t-NbLaO4, under 3 GPa pressure
functional: PET-MAD-S 1.6 (machine-learned potential)
mean atomic volume: 13.7 Å3/atom
lab value: NbLaO4 (C2/c) at ambient pressure: volume 13.85 Å³/atom (diffraction)

NiPtHf2Ge2 (P-4m2), (001) in-plane biaxial strain of +2%
functional: PBE
mean atomic volume: 18.6 Å3/atom

Cs2CuBiCl6 (Fm-3m), at 4 GPa
functional: PBEsol
mean atomic volume: 25.5 Å3/atom

NbTi2Si6 (C222)
functional: PET-OMAD-S (machine-learned potential)
mean atomic volume: 14.0 Å3/atom